First-principles data

tetragonal LaTiPO [P4/nmm, #129], Se_P, 1 in 8 by LDA => DOS within ~0.4 eV of EF 0.505 states/eV per atom
triclinic MgCd3TeSe3 [P1, #1] by HSE06 => calculated energy band gap 1.6 eV
hexagonal Sc3RuGa2Al3 [P-62m, #189], (10-10) surface plane, 5.7 Å film by PBEsol+DMFT => largest persistent d-electron local moment in the paramagnet 0.069 μ_B, max. d-shell μ_inst 1.422 μ_B, mass enhancement factor 1.008
cubic Bi5Se8 [F-43m, #216], (001) surface plane, 17.9 Å film by HSE06 (remark: doubtful: it includes the strain energy of another functional's geometry) => surface energy per unit area 0.1 J/m^2
tetragonal In9Sn2Bi [P4/mmm, #123], neutral C_i, 24-atom cell by r2SCAN+D3(BJ)-ATM (remark: doubtful: the cells may differ in a second way, such as a distortion that only some of them made, so their differences needn't come from the stated change) => DOS within ~0.4 eV of EF 0.448 states/eV per atom
PdNiIn4 [Fmmm], Zn substituting for In, 1 in 16 by r²SCAN => DOS within ~0.4 eV of EF 0.419 states/eV per atom
In8N3As5 [I-4m2], neutral N vacancy (site 1 of 2), 32-atom cell by r2SCAN-L => DOS within ~0.4 eV of EF 0.267 states/eV per atom
monoclinic Ti10PdSb5 [C2, #5], neutral C_i, 32-atom cell, from the pure elements by HSE06 (remark: doubtful: it includes the strain energy of another functional's geometry) => formation energy E_f 1.0 eV
delafossite AgInO2 [R-3m], Pd substituting for In, 1 in 7 by LDA (remark: doubtful: it includes the strain energy of another functional's geometry) => energy of substitution 3.4 eV
monoclinic CsGaSe2 [C2/c, #15], Cl_Se, 1 in 16 by r²SCAN => energy of substitution 0.3 eV
Ga3PAs2 [C2221], neutral As-on-P antisite, 24-atom cell, from the pure elements by PBEsol => formation energy E_f 0.2 eV
α-Nb3Br8 by rVV10 => calculated energy band gap 0.0 eV [measured: Nb3Br8 (layer-dimerized low-temperature phase, R-3m): optical gap = 0.37 eV (single crystal, FTIR transmission spectroscopy)]
rhombohedral CaLa2Ag2Al7 [R3m, #160] by PBEsol => calculated energy band gap 0.0 eV
rhombohedral LiSnBr3 [R3c, #161], Al_Sn, 1 in 8 by PBEsol => net spin magnetisation per cell 1 μ_B, highest spin moment of any atom 0.352 μ_B
rhombohedral ZnSe [R3m, #160], (11-20) surface plane, 6.0 Å film by r²SCAN => ionization potential (IP) 6.1 eV [measured: ZnSe (phase not stated): ionisation energy = 6.82 eV (photothreshold)]
rhombohedral Hf2CSb [R-3m, #166], B_C, 1 in 7 by BEEF-vdW => DOS within ~0.4 eV of EF 0.555 states/eV per atom
tetragonal Sc2MoO6 [P42/mnm, #136], (001) surface plane, 9.3 Å film by HISS => calculated Eg (direct) 3.794 eV
monoclinic VTaC2 [C2/m, #12], (100) surface plane, 19.4 Å film by PBEsol => DOS within ~0.2 eV of EF 0.417 states/eV per atom
hexagonal HfZrSbAs [P-6m2, #187], (11-20) surface plane, 5.8 Å film by r²SCAN => DOS within ~0.2 eV of EF 0.439 states/eV per atom
tetragonal ScPd5Ag2 [I4/mmm, #139], (100) surface plane, 8.0 Å film by r²SCAN => DOS within ~0.2 eV of EF 0.466 states/eV per atom
Fe2AlB2 MAB phase, Ni_Fe, 1 in 10 by SevenNet-l3i5 (machine-learned potential) => energy of substitution 0.5 eV
orthorhombic Rh5NiAl6 [Immm, #71] by PET-OMat-S (machine-learned potential) => VRH shear modulus G 58.93 GPa, aggregate Young's modulus Y (VRH) 159.6 GPa, νH 0.354, vL (polycrystal) 5.839 km s⁻¹, polycrystalline shear wave velocity 2.777 km s⁻¹, θD from elastic constants 392.4 K
tetragonal AgCu9 [P4/mmm, #123] by PBEsol => cell volume per atom 12 Å³/atom
tetragonal IrCo2Pt [P4/nmm, #129], (100) surface plane, 3.7 Å film by PBEsol => net magnetization 1.1 μ_B/atom
tetragonal Nb2RhCo2 [P4/mbm, #127], (100) surface plane, 6.7 Å film by PBEsol (remark: doubtful) => DOS within ~0.2 eV of EF 1.132 states/eV per atom
orthorhombic Sr4MoWO8 [Cmmm, #65] by MACE-MPA-0 (machine-learned potential) (remark: doubtful: the cell and its end members may not have kept one structure) => excess enthalpy over a mechanical mixture of I4/mmm Sr2MoO4 and I4/mmm Sr2WO4 -35.07 meV/atom
orthorhombic SrPtH4 [Immm, #71], (001) surface plane, 3.5 Å film by HSEsol => calculated Eg (direct) 2.568 eV
Fr2Ni3S4 [Fmmm], neutral Fr vacancy, 36-atom cell, from the pure elements by r²SCAN => formation energy E_f 2.6 eV
BaNiF6 [R-3m], (11-20) surface, 11.0 Å film by r²SCAN => electron affinity 7.1 eV
tetragonal Ti2Pt2In [P4/mbm, #127], (100) surface plane, 3.7 Å film by r²SCAN => DOS within ~0.2 eV of EF 1.518 states/eV per atom
orthorhombic Nb3MoCN2 [Immm, #71], (100) surface plane, 6.5 Å film by HISS (remark: doubtful: it includes the strain energy of another functional's geometry) => surface energy per unit area 2.0 J/m^2
Cu3Ga3Se2Te4 [Cc], Sb substituting for Se (site 1 of 2), 1 in 4 by HSE06 => calculated HOMO-LUMO energy gap ΔEHL 0.000 eV